Simulation summary

According to DFT (PBEsol), HfPtGe2 (P4/nmm) has an average volume per atom of 16.7 A^3/atom.

At the SCAN level, B3 beryllium telluride (+0.5% [001] uniaxial strain) shows an average volume per atom of 22.5 A^3/atom.

According to DFT (PBEsol), monoclinic In6P4SbAs (#8) (under biaxial strain of -3% in the (010) plane) has an average volume per atom of 26.3 A^3/atom.

At the MACE-MPA-0 (machine-learned potential) level, rhombohedral PbGe9 (#160) shows an average volume per atom of 25.0 A^3/atom.

At the OFR2 level, Ca2PdRh (Fm-3m) shows an average volume per atom of 20.0 A^3/atom.

According to DFT (r2SCAN), monoclinic Y2SnSe4 (#12) has an average volume per atom of 29.7 A^3/atom.

According to DFT (r2SCAN), monoclinic NbAsP (#12) has an average volume per atom of 17.2 A^3/atom.

At the optB86b-vdW level, tetragonal TiW5Sb2 (#115) shows an average volume per atom of 16.6 A^3/atom.

At the hybrid DFT (HSE06) level, trigonal Co2Al2Si (#164) (-1% [0001] uniaxial strain) shows an average volume per atom of 12.4 A^3/atom.

As measured, unstrained FeGe (P213) has a volume of 12.89 Å³/atom (diffraction). According to hybrid DFT (HSE06), hexagonal iron germanide (-2.4% [1-100] uniaxial strain) has an average volume per atom of 15.4 A^3/atom.

At the DFT (PBEsol) level, tetragonal TiPt2 (#139) shows an average volume per atom of 15.3 A^3/atom.

At the PET-MAD-S 1.6 (machine-learned potential) level, hexagonal Zr2AgAuZn2 (#187) shows an average volume per atom of 17.9 A^3/atom.

According to r²SCAN+SOC, InSnF5 (Immm) has an average volume per atom of 20.5 A^3/atom.

According to DFT (r2SCAN), Ti5Ru3 (P4/mmm) has an average volume per atom of 14.9 A^3/atom.

Measurements on PrPt5 (P6/mmm) find a volume of 18.10 Å³/atom (diffraction). At the MACE-MPA-0 (machine-learned potential) level, hexagonal PrPt5 (#191) shows an average volume per atom of 18.9 A^3/atom.

According to DFT (PBEsol), cubic WRu2Zn (#225) has an average volume per atom of 13.9 A^3/atom.

At the MACE-MPA-0 (machine-learned potential) level, orthorhombic TiW2Co (#44) shows an average volume per atom of 14.6 A^3/atom.

At the DFT (LDA) level, monoclinic TlMgAlI2Br4 (#5) shows an average volume per atom of 30.6 A^3/atom.

At the MACE-MPA-0 (machine-learned potential) level, rhombohedral TiHf2Nb3C3 (#146) shows an average volume per atom of 14.7 A^3/atom.

According to N12, SrLa2Zn3 (P4/mmm) has an average volume per atom of 26.9 A^3/atom.

At the BEEF-vdW level, cubic CuLi (#221) shows an average volume per atom of 13.2 A^3/atom.

According to DFT (LDA), trigonal ZrTaSnS6 (#156) (under an applied pressure of 1 GPa) has an average volume per atom of 19.7 A^3/atom.

At the PET-OMat-S (machine-learned potential) level, rhombohedral CoNi2Cu (#166) shows an average volume per atom of 11.0 A^3/atom.

Experiment gives unstrained ZnSe (P63mc) a volume of 22.39 Å³/atom (diffraction). According to DFT (r2SCAN), wurtzite zinc selenide (#186) (+1% [11-20] uniaxial strain) has an average volume per atom of 22.9 A^3/atom.

According to r²SCAN+D3(BJ), orthorhombic LiCuS (#63) has an average volume per atom of 14.2 A^3/atom.

At the r²SCAN+SOC level, BaSr3S4 (P4/mmm) (at 2 GPa) shows an average volume per atom of 28.0 A^3/atom.

At the r²SCAN-L level, tetragonal WAl (#129) shows an average volume per atom of 15.4 A^3/atom.

According to DFT (r2SCAN), tetragonal Fe2CoPtNi2 (#99) (under biaxial strain of -2.4% in the (110) plane) has an average volume per atom of 11.9 A^3/atom.

At the DFT (r2SCAN) level, tetragonal Co4Pd5 (#139) shows an average volume per atom of 13.4 A^3/atom.

Measurements on EuC2 (C2/c) find a volume of 18.70 Å³/atom (298 K, diffraction). According to DFT (r2SCAN), tetragonal europium dicarbide (EuC2) (#139) has an average volume per atom of 16.7 A^3/atom.

At the PET-OMAD-S+D3(BJ) (machine-learned potential) level, monoclinic copper aluminum ditelluride (CuAlTe2) (#6) (remark: doubtful) shows an average volume per atom of 23.0 A^3/atom.

Experiment gives TiCo2Ga (Fm-3m) a volume of 12.47 Å³/atom (diffraction). According to SevenNet-l3i5 (machine-learned potential), cubic TiCo2Ga (#225) has an average volume per atom of 12.4 A^3/atom.